Calculated properties

double perovskite Ba2HoSbO6 | PBEsol (remark: not the ground state) | lattice parameter a: 8.393 Å | D_calc: 7.385 g cm⁻³ | average nearest-neighbor distance ⟨d_NN⟩: 2.210 Å; vs lab value: a = 8.412 Å (neutron powder diffraction)
ZrTiTe4 (P2/m), +1.2% biaxial strain in the (100) plane | r²SCAN+D3(BJ) | softest optical mode frequency at q = 0 (negative if unstable): 75.01 cm^-1
TiW2RuN4 (No. 164) | SevenNet-0 (machine-learned potential) | V/N: 10 A^3/atom
LaAuS2O (P21) | r²SCAN (remark: doubtful) | directionally averaged hole effective mass (harmonic mean): 2.058 m0
K2Li4BiAs (No. 25) | HSE06 | V/N: 26 A^3/atom
InGa2Al2As5 (No. 8) | PET-OMat-S (machine-learned potential) | E_form: -0.4 eV/atom
NbRu3B (No. 221) | PBEsol | softest optical mode frequency at q = 0 (negative if unstable): 95.11 cm^-1
InGa4AlNSb5 (No. 8) | HSE06 (remark: doubtful: it includes the strain energy of another functional's geometry) | E_form: -0.1 eV/atom
Na2In2OSe3 (No. 5) | HLE16 | relative permittivity ε_r (electronic contribution, averaged over directions): 4.005 | orientationally averaged refractive index in the long-wavelength limit: 2.001
Na2InGaH4 (No. 38), ε_[001] = +0.8%, uniaxial | HSE06 | computed direct band gap: 1.520 eV | total energy per atom referenced to zero strain: 0.122 meV atom⁻¹ | σ (uniaxial, tension positive): 0.293 GPa
CSi5 (No. 44) | LDA | density of states within about 0.2 eV of the Fermi energy: 0.066 states/eV per atom
ScIr2In (No. 225), cell parameters taken from ScNi2In | WC+SOC | density of states within about 0.2 eV of the Fermi energy: 0.143 states/eV per atom
VTaMoRu (No. 99) | LDA | density of states within about 0.2 eV of the Fermi energy: 0.476 states/eV per atom | average band velocity magnitude at E_F: 3.638 10⁵ m/s
SrSbAs (No. 156) | optB88-vdW | V/N: 31 A^3/atom
Mo6PtAg (Pm-3) | PBEsol | bulk modulus K: 268 GPa
Ta2IrCo3 (No. 166) | r²SCAN (remark: doubtful: the cells may be in different spin or electronic states, so their differences needn't come from the stated change) | softest optical mode frequency at q = 0 (negative if unstable): 94.05 cm^-1
Pb6CdSe7 (I4/mmm) | r²SCAN+rVV10 | E_form: -0.7 eV/atom
BeHg3Te4 (No. 215) | PET-MAD-S 1.6 (machine-learned potential) | E_form: -0.3 eV/atom
CuC2N2Te2 (P-1) | HSE06+D3(BJ) | bulk modulus K: 25 GPa
HfMg (No. 129) | AM05 | V/N: 22 A^3/atom
ordered GdAs0.2Sb0.8 (No. 139) | PBEsol | second-order elastic constant C12: 64.62 GPa | second-order elastic constant C13: 14.82 GPa | second-order elastic constant C33: 163.9 GPa | second-order elastic constant C44: 22.32 GPa | Poisson's ratio (Voigt–Reuss–Hill average): 0.256 | v_L (polycrystal): 3.791 km s⁻¹
Ti3MoIr2 (No. 65), -0.5% biaxial strain parallel to (001) | PBEsol | V/N: 15 A^3/atom
PtPd (No. 59) | LDA | computed band gap E_g: 0.0 eV
Ba6CoNi2Ge3 (No. 8) | PBEsol | E_form: -0.3 eV/atom
ordered Rb0.75K0.25I (No. 65), -1% biaxial strain parallel to (001) | r²SCANh | computed band gap E_g: 5.0 eV
weberite-type La3TaO7 (Cmcm), -1% uniaxial strain along [100] | N12 | total energy per atom referenced to zero strain: 0.870 meV atom⁻¹ | σ (uniaxial, tension positive): -1.766 GPa
Hf2AlSi2 (No. 71) | r²SCAN | lattice parameter a: 3.846 Å | cell length b: 5.561 Å | unit cell dimension c: 7.755 Å | D_calc: 8.815 g cm⁻³ | average nearest-neighbor distance ⟨d_NN⟩: 2.555 Å | minimum first-shell distance around Hf: 2.765 Å
TiNi2 (Cmcm), +2% uniaxial strain along [010], other dimensions held | SevenNet-0 (machine-learned potential) | total energy per atom referenced to zero strain: 3.939 meV atom⁻¹ | σ (uniaxial, tension positive): 4.971 GPa
Sn3GeS2Se6 (No. 156), -1.6% biaxial strain parallel to (0001) | r²SCANh | computed band gap E_g: 0.6 eV
TaRuNiAl (No. 99) | AM05 | E_form: -0.4 eV/atom
Cu2GeS2Se (No. 44) | PBEsol | E_form: -0.3 eV/atom
CsAcSeS (No. 10) | r²SCAN | maximum phonon frequency at Γ (simulation cell): 216.7 cm^-1 | CsAcS2–CsAcSe2 mixing energy (R-3m endmembers as reference): 8.279 meV atom⁻¹